DFT results

Pb3Sn2Se4Te (R3m), +6.75% shear strain between [0001] and [1-100]
functional: HISS
calculated band gap: 0.55 eV

hexagonal close-packed elemental magnesium
functional: HSE06
calculated band gap: 0.00 eV
measured: band gap 0 eV (a metal, no gap)